Simulation summary

- CoN2 (cobalt nitride) (P-3m1): rev-vdW-DF2 D(E) averaged from about 0.2 eV below to about 0.2 eV above EF 0.861 states/eV per atom, mean Fermi velocity ⟨vF⟩ 3.195 10⁵ m/s
- CrFeAs2 (P-3m1): DFT-PBEsol D(E) averaged from about 0.2 eV below to about 0.2 eV above EF 0.613 states/eV per atom, mean Fermi velocity ⟨vF⟩ 3.520 10⁵ m/s, spin polarisation in the vicinity of the Fermi level 37.52 %, maximum local spin moment 2.217 Bohr magnetons
- CuIn2SnO6 (copper indium tin oxide) (P-6m2), +1% (0001) biaxial strain, out-of-plane dimension fixed: DFT (r2SCAN) D(E) averaged from about 0.2 eV below to about 0.2 eV above EF 0.089 states/eV per atom, spin polarisation in the vicinity of the Fermi level -54.90 %, maximum local spin moment 0.708 Bohr magnetons, E(ε) − E(0) 2.524 meV atom⁻¹, average in-plane stress (tensile positive) 3.631 GPa
- Pb2NI (R-3m): DFT (LDA) D(E) averaged from about 0.2 eV below to about 0.2 eV above EF 0.169 states/eV per atom, mean Fermi velocity ⟨vF⟩ 4.914 10⁵ m/s, Hill-averaged shear modulus GH 20.50 GPa, Young's modulus (Voigt–Reuss–Hill average) 55.32 GPa, elastic stiffness constant C11 81.38 GPa, elastic stiffness constant C12 50.64 GPa
- CoPtAl2 intermetallic (Fm-3m): optB88-vdW D(E) averaged from about 0.2 eV below to about 0.2 eV above EF 0.368 states/eV per atom, mean Fermi velocity ⟨vF⟩ 5.564 10⁵ m/s, spin polarisation in the vicinity of the Fermi level -5.84 %, Hill-averaged shear modulus GH 70.34 GPa, Young's modulus (Voigt–Reuss–Hill average) 186.2 GPa, elastic stiffness constant C11 234.1 GPa
- LaRu3Si2 (lanthanum ruthenium silicide) (P6/mmm): DFT-PBE D(E) averaged from about 0.2 eV below to about 0.2 eV above EF 1.001 states/eV per atom
- ThAu2Al2 intermetallic (P4/nmm), +1.5% (110) biaxial strain: DFT (r2SCAN) D(E) averaged from about 0.2 eV below to about 0.2 eV above EF 0.368 states/eV per atom, E(ε) − E(0) 5.575 meV atom⁻¹, average in-plane stress (tensile positive) 2.857 GPa
- rock-salt TiC (Fm-3m), at 12 gigapascals: AM05 D(E) averaged from about 0.2 eV below to about 0.2 eV above EF 0.147 states/eV per atom
- PbSn intermetallic (Pm-3m): DFT (LDA) D(E) averaged from about 0.2 eV below to about 0.2 eV above EF 0.578 states/eV per atom, mean Fermi velocity ⟨vF⟩ 12.19 10⁵ m/s, relative energy vs. the P2/c polymorph -9.02 meV atom⁻¹
- WTiGe2 (tungsten titanium germanide) (Pmm2), -0.75% strain applied along the [001] axis: DFT-PBEsol D(E) averaged from about 0.2 eV below to about 0.2 eV above EF 0.406 states/eV per atom, mean Fermi velocity ⟨vF⟩ 5.878 10⁵ m/s, E(ε) − E(0) 0.424 meV atom⁻¹, uniaxial stress (tension positive) -1.277 GPa
- Mo (Im-3m): AM05 D(E) averaged from about 0.2 eV below to about 0.2 eV above EF 0.606 states/eV per atom, mean Fermi velocity ⟨vF⟩ 8.111 10⁵ m/s, Hill-averaged shear modulus GH 130.6 GPa, Young's modulus (Voigt–Reuss–Hill average) 340.4 GPa, elastic stiffness constant C11 507.9 GPa, elastic stiffness constant C12 177.6 GPa [measured: shear modulus = 120 GPa (bcc), Young's modulus = 343 GPa (298 K, wire), C11 = 463 GPa (single crystal, 293 K), C12 = 158 GPa (single crystal, 300 K)]
- L12 Pd3Fe, +1.2% (001) biaxial strain: DFT-PBE D(E) averaged from about 0.2 eV below to about 0.2 eV above EF 0.922 states/eV per atom, mean Fermi velocity ⟨vF⟩ 2.941 10⁵ m/s, spin polarisation in the vicinity of the Fermi level -50.22 %, maximum local spin moment 3.300 Bohr magnetons, E(ε) − E(0) 2.341 meV atom⁻¹, average in-plane stress (tensile positive) 2.109 GPa [measured: unstrained Pd3Fe (Pm-3m): ordered moment = 3 μB (for Fe, neutron diffraction)]
- Li2PbNSb (P4/mmm): PBE+D3(BJ) D(E) averaged from about 0.2 eV below to about 0.2 eV above EF 0.583 states/eV per atom
- L12 TiZn3 (Pm-3m): DFT-PBEsol D(E) averaged from about 0.2 eV below to about 0.2 eV above EF 0.769 states/eV per atom, mean Fermi velocity ⟨vF⟩ 3.656 10⁵ m/s
- hcp Ni (P63/mmc): WC D(E) averaged from about 0.2 eV below to about 0.2 eV above EF 2.003 states/eV per atom, mean Fermi velocity ⟨vF⟩ 1.977 10⁵ m/s, spin polarisation in the vicinity of the Fermi level -82.91 %, maximum local spin moment 0.676 Bohr magnetons, energy relative to the face-centred cubic (fcc) structure 29.10 meV atom⁻¹ [measured: Ni (Fm-3m): ordered moment = 0.62 μB (for Ni, neutron scattering)]
- SrTaNb2O6 (strontium tantalum niobium oxide) (Amm2), -2% (100) biaxial strain: DFT (r2SCAN) D(E) averaged from about 0.2 eV below to about 0.2 eV above EF 0.318 states/eV per atom, average in-plane stress (tensile positive) -9.384 GPa
- Hf2ZrC2N (P3m1): SCAN D(E) averaged from about 0.2 eV below to about 0.2 eV above EF 0.158 states/eV per atom
- Si3C2Ge (P3m1): DFT-PBE D(E) averaged from about 0.2 eV below to about 0.2 eV above EF 0.200 states/eV per atom
- LiZn (Pm-3m): DFT-PBE D(E) averaged from about 0.2 eV below to about 0.2 eV above EF 0.315 states/eV per atom
- SnSi4C2Ge3 (Cm), +2% [001] uniaxial strain, lateral dimensions fixed: DFT-PBEsol D(E) averaged from about 0.2 eV below to about 0.2 eV above EF 0.070 states/eV per atom, E(ε) − E(0) 4.890 meV atom⁻¹, uniaxial stress (tension positive) 4.535 GPa
- TiIn intermetallic (P-6m2): DFT-PBE D(E) averaged from about 0.2 eV below to about 0.2 eV above EF 1.256 states/eV per atom, mean Fermi velocity ⟨vF⟩ 2.720 10⁵ m/s, spin polarisation in the vicinity of the Fermi level -36.05 %, maximum local spin moment 0.335 Bohr magnetons, energy relative to the CuPt-type phase -16.52 meV atom⁻¹
- MnNi3Al2 intermetallic (P4/mmm), -1.5% strain applied along the [100] axis: DFT (r2SCAN) D(E) averaged from about 0.2 eV below to about 0.2 eV above EF 0.482 states/eV per atom, spin polarisation in the vicinity of the Fermi level -26.52 %, maximum local spin moment 3.748 Bohr magnetons
- Pt3Sb (I4/mmm), +2.25% shear strain between [100] and [001]: DFT (r2SCAN) (remark: doubtful: the cells may differ in a second way, such as a distortion that only some of them made, so their differences needn't come from the stated change) D(E) averaged from about 0.2 eV below to about 0.2 eV above EF 0.157 states/eV per atom
- ZrMoN2 (P-3m1): DFT (r2SCAN) D(E) averaged from about 0.2 eV below to about 0.2 eV above EF 0.307 states/eV per atom, mean Fermi velocity ⟨vF⟩ 3.588 10⁵ m/s
- MoReTe4 (P-6m2): rev-vdW-DF2 D(E) averaged from about 0.2 eV below to about 0.2 eV above EF 0.616 states/eV per atom, spin polarisation in the vicinity of the Fermi level 16.39 %, maximum local spin moment 0.374 Bohr magnetons
- L10 AuCu (P4/mmm): WC D(E) averaged from about 0.2 eV below to about 0.2 eV above EF 0.308 states/eV per atom
- Fe2IrCo intermetallic (Cmmm): DFT-PBE D(E) averaged from about 0.2 eV below to about 0.2 eV above EF 0.832 states/eV per atom, spin polarisation in the vicinity of the Fermi level -20.86 %, maximum local spin moment 2.735 Bohr magnetons
- HfZrN (hafnium zirconium nitride) (Cmmm), +2% strain applied along the [010] axis: DFT (r2SCAN) D(E) averaged from about 0.2 eV below to about 0.2 eV above EF 0.422 states/eV per atom, E(ε) − E(0) 5.761 meV atom⁻¹, uniaxial stress (tension positive) 5.695 GPa
- Zr2Cd intermetallic (I4/mmm), constrained to the Zr2Ag lattice: DFT (r2SCAN) D(E) averaged from about 0.2 eV below to about 0.2 eV above EF 0.987 states/eV per atom, mean Fermi velocity ⟨vF⟩ 3.460 10⁵ m/s
- FeCoPtNi intermetallic (Pmmm): DFT-PBE D(E) averaged from about 0.2 eV below to about 0.2 eV above EF 0.675 states/eV per atom, spin polarisation in the vicinity of the Fermi level -40.81 %, maximum local spin moment 2.839 Bohr magnetons
- ScP2S4I (P4/mmm), at 6 gigapascals: DFT-PBEsol D(E) averaged from about 0.2 eV below to about 0.2 eV above EF 0.267 states/eV per atom
- W2SbP2 (P63/mmc): vdW-DF2 D(E) averaged from about 0.2 eV below to about 0.2 eV above EF 0.707 states/eV per atom